Calculated properties

Compound & Space group & Case & Method & Result & observed \\
\hline
ordered SnS$_{1.25}$Te$_{0.75}$ & #160 & - & DFT (PBE) & elastic stiffness c33 51.39 GPa; elastic stiffness c44 13.22 GPa; frequency of the highest optical mode at Γ in the computed cell 286.1 cm^-1; Hill-averaged Poisson ratio 0.349; longitudinal sound velocity v$_l$ (polycrystalline) 2.976 km s⁻¹; polycrystalline shear wave velocity 1.434 km s⁻¹ & - \\
ordered LiAgSnSb$_{1.5}$As$_{0.5}$ & #42 & - & PET-OMat-S (machine-learned potential) & formation energy -0.2 eV per atom & - \\
Ag$_3$BiSe$_3$ & #161 & - & LAK & CBM effective mass 0.48 m₀ & - \\
Ti$_3$Co$_3$Ge$_2$Si & #143 & neutral C at an interstitial site, 27 atoms per supercell & DFT (PBEsol) & greatest distance moved by any host atom 0.412 Å & - \\
NbWS$_2$Se$_2$ & #8 & - & PBE+D3(BJ) & lattice parameter a 12.20 Å; b lattice parameter 3.296 Å; c-axis lattice parameter 5.720 Å & - \\
Ti$_3$VAl$_2$C$_2$ & #156 & N dopant on a C site (next to 3 Ti and 3 V), doped with 25% nitrogen & r2SCAN meta-GGA & density of states within about 0.4 eV of the Fermi energy 0.442 states/eV per atom & - \\
ReFe$_3$ & #194 & - & DFT (PBE) & density of states within about 0.4 eV of the Fermi energy 1.054 states/eV per atom & - \\
ordered W$_{0.5}$Mo$_{0.5}$Te$_{0.75}$S$_{0.25}$Se & #6 & - & PET-OMAD-S+D3(BJ) (machine-learned potential) & bulk modulus 72 GPa & - \\
MgIn$_2$N$_2$(11$\bar{2}$0) slab & #166 & 8.3 Å thick film & DFT (PBE) & mean NN distance 2.166 Å; vertical distance between the film's topmost and bottommost nuclei 6.936 Å; separation of the closest pair of atoms 2.095 Å & - \\
h-MgO(10$\bar{1}$0) slab & - & 15.1 Å thick film & RPBE & computed lowest direct bandgap 3.152 eV & bulk MgO (Fm-3m): band gap 7.8 eV \\
HfSnS$_4$ & #4 & - & HSE06@PBE & computed lowest direct bandgap 1.558 eV & - \\
TiMoC$_2$(11$\bar{2}$0) slab & #166 & 9.1 Å thick film & r2SCAN meta-GGA & vacuum work function 4.0 eV & - \\